Calculated properties

- LiPtSi (No. 216), +2% equibiaxial strain in (001): MACE-MPA-0 (machine-learned potential) volume 15.8 Å³/atom
- InBPAs (R3m): DFT (LDA) volume 18.8 Å³/atom
- Pb3La5 (No. 193): PET-MAD-S 1.6 (machine-learned potential) volume 35.2 Å³/atom
- AlInSc2N4 (No. 123): DFT-PBE volume 11.3 Å³/atom
- AlBiSc2O6 (No. 146): DFT (LDA) volume 11.2 Å³/atom
- NiPtCo2Si4 (No. 6), -2.4% uniaxial strain parallel to [010]: DFT-PBEsol volume 12.3 Å³/atom
- Pd2TeSe3 (P21): DFT-PBEsol volume 20.4 Å³/atom
- L21 Fe2MnSi: SevenNet-0 (machine-learned potential) volume 10.9 Å³/atom [experiment: volume 10.92 Å³/atom (diffraction)]
- germania (GeO2) (No. 12): DFT-PBE volume 11.3 Å³/atom [experiment: GeO2 (P42/mnm): volume 9.23 Å³/atom (diffraction)]
- Bi3SbTe6 (Cm): GFN1-xTB (tight binding) volume 30.3 Å³/atom
- MoW2Ge3Si3 (No. 8), +1.5% uniaxial strain parallel to [001]: DFT-PBE volume 14.7 Å³/atom
- PtSeTe (P3m1), -2.4% uniaxial strain along [11-20]: DFT-PBE volume 24.2 Å³/atom
- Al4YLa3O12 (No. 229), at 12 GPa: DFT-PBEsol volume 10.0 Å³/atom
- Si3Ge3N8 (No. 6): PET-OMat-S (machine-learned potential) volume 11.6 Å³/atom
- Ti2CaBaO6 (No. 123): PET-OMat-S (machine-learned potential) volume 12.4 Å³/atom
- titanium diselenide (TiSe2) (No. 137): PET-OMAD-S (machine-learned potential) volume 20.6 Å³/atom [experiment: TiSe2 (P-3m1): volume 21.80 Å³/atom (diffraction)]